{"formula": "Ru-Fe-Pt compound RuFe5Pt2", "sg": "Cmmm, no. 65", "case": "sheared by +0.75% between the [100] and [010] axes", "xc": "DFT (PBE)", "mean distance to the nearest neighbour [Å]": 2.628, "shortest distance from Pt to its first shell of neighbours [Å]": 2.630, "longest distance from Pt to its first shell of neighbours [Å]": 2.697}
{"formula": "TaO2F", "sg": "P4/mmm", "xc": "HSE06@PBE", "calculated band gap [eV]": 3.37, "measured": "TaO2F (Pm-3m): optical gap 4.1 eV (powder, diffuse reflectance)"}
{"formula": "Mg3N2O8", "sg": "P2_1/c, no. 14", "case": "+1% uniaxial deformation along [001]", "xc": "DFT (PBE)", "calculated smallest direct gap [eV]": 5.096}
{"formula": "aluminum selenide Al2Se3", "sg": "P6_1, no. 169", "xc": "DFT (PBEsol)", "formation energy [eV/atom]": -0.81, "measured": "Al2Se3 (phase not stated): formation enthalpy -129 kcal/mol, or -1.119 eV/atom (298 K)"}
{"formula": "FeIr3", "sg": "Pm-3m", "xc": "DFT (PBE)", "remark": "not the ground state", "density [g/cm³]": 18.80, "mean distance to the nearest neighbour [Å]": 2.703, "lattice constant a [Å]": 3.823, "mean distance from the Fe site to its 12 nearest neighbours [Å]": 2.703, "measured": "density 19.3 g/cm³ (chengdeite, X-ray density), a = 3.792 Å (chengdeite)"}
{"formula": "Mn-Fe-Co-Ni compound MnFeCo4Ni2", "sg": "P3m1, no. 156", "case": "+2% biaxial strain in (0001), no Poisson relaxation", "xc": "DFT (PBEsol)", "density of states within about 0.2 eV of the Fermi level [states/eV per atom]": 1.143, "spin polarisation near the Fermi level [%]": -32.91, "largest spin moment on one atom [μB]": 2.434, "energy relative to the unstrained cell [meV/atom]": 14.05, "mean in-plane stress, positive in tension [GPa]": 10.13}
{"formula": "gallium sulfide GaS", "sg": "R3m, no. 160", "xc": "DFT (PBE)", "hole mass (harmonic mean over directions) [m_e]": 0.397}
{"formula": "MnSnBi", "sg": "Fmmm", "xc": "DFT (PBEsol)", "remark": "doubtful: it includes the strain energy of another functional's geometry", "formation energy [eV/atom]": 0.14}
{"formula": "Pd", "sg": "Fm-3m", "case": "-2% biaxial strain in the (001) plane", "xc": "MEAM (force field)", "volume [Å³/atom]": 14.5, "measured": "unstrained Pd (Fm-3m): volume 14.75 Å³/atom (diffraction)"}
{"formula": "K3Cl2Br", "sg": "I4/mmm, no. 139", "case": "+1% uniaxial deformation along [110]", "xc": "HSE06@PBE", "calculated band gap [eV]": 5.94}
{"formula": "tetragonal Ta", "sg": "P4_2/mnm, no. 136", "case": "-1% uniaxial deformation along [001]", "xc": "DFT (PBEsol)", "volume [Å³/atom]": 18.0, "measured": "unstrained Ta (P-421m): volume 18.41 Å³/atom (diffraction)"}
{"formula": "TiMo3Co8", "sg": "P-4m2", "xc": "DFT (PBEsol)", "magnetic moment [μB/atom]": 0.30}
{"formula": "rutile GeO2", "case": "-1.2% isotropic strain within the (001) plane", "xc": "PET-OMAD-S (machine-learned potential)", "energy relative to the unstrained cell [meV/atom]": 3.207, "mean in-plane stress, positive in tension [GPa]": -4.680}
{"formula": "strontium lanthanum copper oxide SrLaCuO4", "sg": "Cmmm, no. 65", "xc": "r2SCAN meta-GGA", "volume [Å³/atom]": 13.2}
{"formula": "lead scandium zirconium oxide PbSc2ZrO6", "sg": "R32, no. 155", "xc": "r2SCAN meta-GGA", "formation energy [eV/atom]": -3.10}
{"formula": "scandium manganese rhodium boride Sc2MnRh5B2", "sg": "P4/mbm, no. 127", "xc": "DFT (PBE)", "lattice constant a [Å]": 9.338, "lattice constant c [Å]": 3.084, "measured": "a = 9.342, c = 3.058 Å (298 K)"}